Calculated properties

Q: What does r2SCAN give for HoO8TlW2 (C2/c, No. 15)?
A: The volumetric mass density is 9.05 g/cm3 and the decomposition energy (negative if stable) is -37 meV atom⁻¹.

Task: estimate the r2SCAN result for a (112)-oriented surface of AlCo6Ge (P4/mmm, No. 123).
Answer: surface energy 1.96 J/m2

Task: estimate the r2SCAN result for BaI3In (Pnma, No. 62).
Answer: modulus of elasticity in shear 6 GPa and elastic modulus 16 GPa

Q: What does r2SCAN give for Al2FeGaMn2 (Amm2, No. 38)?
A: The K0 is 112 GPa.

Q: What does r2SCAN give for Hf5NiSb3 (P63/mcm, No. 193)?
A: The volumetric mass density is 12.17 g/cm3, the decomposition energy (negative if stable) is 11 meV atom⁻¹, the atomisation energy per atom is 5.48 eV atom⁻¹ and the DOS at the Fermi level is 0.60 per eV per atom.

Task: estimate the r2SCAN result for RhRu3Te8 (R-3).
Answer: K0 114 GPa

Q: What does r2SCAN give for WB2 (tungsten diboride) (R-3m, No. 166)?
A: The K0 is 322 GPa.
As measured, WB2 (P63/mmc) has a bulk modulus of 349 GPa (powder, ultrasonic).

Task: estimate the a calculation of effective masses (r²SCAN on HSE06's structure, without spin-orbit coupling) result for Al2BeN4Si (Pc, No. 7).
Answer: separation ΔE between the top valence band and the next lower band at the hole band edge 0.12 eV

Task: estimate the r²SCANh result for a neutral Ga vacancy in RbGaH3 (P21/c) (Ga-rich).
Answer: formation energy E_f 1.84 eV

Q: What does r2SCAN give for In2Mg2N3 (P-3m1, No. 164)?
A: The magnetization M is 0.00 Bohr magnetons per atom.

Task: estimate the r²SCAN+U result for Ba3HgMn4O32S8 (P1, No. 1).
Answer: volumetric mass density 3.94 g/cm3 and decomposition energy (negative if stable) 21 meV atom⁻¹

Q: What does r2SCAN give for a (01-2)-oriented surface of LiN4Si6 (P1, No. 1) (remark: may be polar)?
A: The surface energy is 1.76 J/m2.